| Compound | Symmetry | Case | Functional | Result | measured |
|---|---|---|---|---|---|
| hexagonal Mo16N21 | P-62m | - | r2SCAN meta-GGA | magnetization M 0.00 μ_B/atom | - |
| orthorhombic Ba3Ge4Se | Pnma | - | r²SCAN+rVV10 | atomic volume 31.6 Å3/atom | - |
| Mn2CrSbO6 | P-1 | - | r²SCAN+U | atomic volume 11.4 Å3/atom | Mn2CrSbO6 (P21/c): volume 10.63 Å³/atom (300 K, diffraction) |
| YNi3Zn9 | C2/m | (001) surface, no spin | r2SCAN meta-GGA | surface energy per unit area 1.32 J m⁻² | - |
| monoclinic CaO8P2Th | Pc | - | HSE06 hybrid DFT | calculated band gap 6.72 eV | - |
| LaInS2 | P63/mmc | neutral S vacancy, S-rich | r²SCAN+rVV10 | ΔE_f 4.29 eV | - |
| orthorhombic InO3Y | Pnma | spin-unpolarized | r²SCANh | E_form -2.83 eV atom⁻¹ | - |
| cubic Pd5Ta3 | Im-3m | - | a learned potential, on a structure that the potential relaxed and DFT didn't | V_MLIP (MLIP-relaxed geometry, not DFT-relaxed) 15.60 Å3/atom; formation energy from a machine-learning potential on its own relaxed structure without DFT relaxation -0.357 eV atom⁻¹; energy relative to competing phases from a machine-learning potential, on a geometry optimized with the potential but not with DFT 116 meV/atom | - |
| orthorhombic AsP3Ta3V | Pmm2 | - | DFT (PBEsol) | ρ 10.39 g/cm3; E_compound − E_competing phases 15 meV/atom; density of states at the Fermi level 0.06 per eV per atom | - |
| NiCo3As4HTe4 | P1 | no spin | r2SCAN meta-GGA | calculated band gap 0.00 eV | - |
| tetragonal GaGe3Sb3TeTi4 | P-4m2 | - | r2SCAN meta-GGA | G 68 GPa; Young's modulus of elasticity 161 GPa | - |
| cubic Ag7CrO12(1 1 1) | F-43m | spin-unpolarized | r2SCAN meta-GGA | surface energy per unit area 0.57 J m⁻² | - |